Calculated properties

Ba3Al3SiGe2 (R32) was studied in SevenNet-0 (machine-learned potential), where its mean atomic volume equals 28.6 Å3/atom.

ScInN2 (P3m1) was studied in PBE, where its static dielectric constant equals 13.4.

Co4Pt2TiNiAl8 (Imm2) (biaxial ε∥ = +1%, (001) plane) was studied in PET-MAD-S 1.6 (machine-learned potential), where its mean atomic volume equals 13.0 Å3/atom.

Sn5Ge2Si5 (P3m1) was studied in r²SCAN+SOC, where its near-Fermi-level density of states (DOS, window half-width ≈ 0.4 eV) equals 0.126 states/eV per atom.

Sr2TiHfO6 (P4/mmm) was studied in PBEsol, where its mean atomic volume equals 12.8 Å3/atom.

Zr3TaAl2C2 (P3m1) (-1.5% uniaxial strain along [0001]) was studied in CHGNet 0.3.0 (machine-learned potential), where its mean atomic volume equals 16.4 Å3/atom.

Within GFN1-xTB (tight binding), α-Si3N4 (uniaxial strain ∥ [0001]: -1.2%) (remark: doubtful) is found to have a hole effective mass (harmonic mean over directions) of 2.596 m0.

Li2MgSb (P63/mmc) was studied in PET-MAD-S 1.6 (machine-learned potential), where its mean atomic volume equals 21.7 Å3/atom.

Within HSE06, a nanosheet of PbGeS2Se2 is found to have a calculated Eg of 0.00 eV.

Within PET-OMat-S (machine-learned potential), InP (uniaxial strain ∥ [110]: -1.5%) is found to have a mean atomic volume of 26.3 Å3/atom. In experiments on unstrained InP (F-43m), the volume is 25.03 Å³/atom (diffraction).

Within PBE, TiO2 (Fd-3m) (ε_biax = +3% in the (001) plane, all other strains zero) is found to have a mean nearest-neighbour distance of 1.856 Å, a d_min(Ti–first shell) of 1.856 Å and a maximum first-shell bond length around titanium of 1.856 Å.

TiSiC2 (P3m1) was studied in MACE-MPA-0 (machine-learned potential), where its stiffness matrix element C44 equals 59.35 GPa.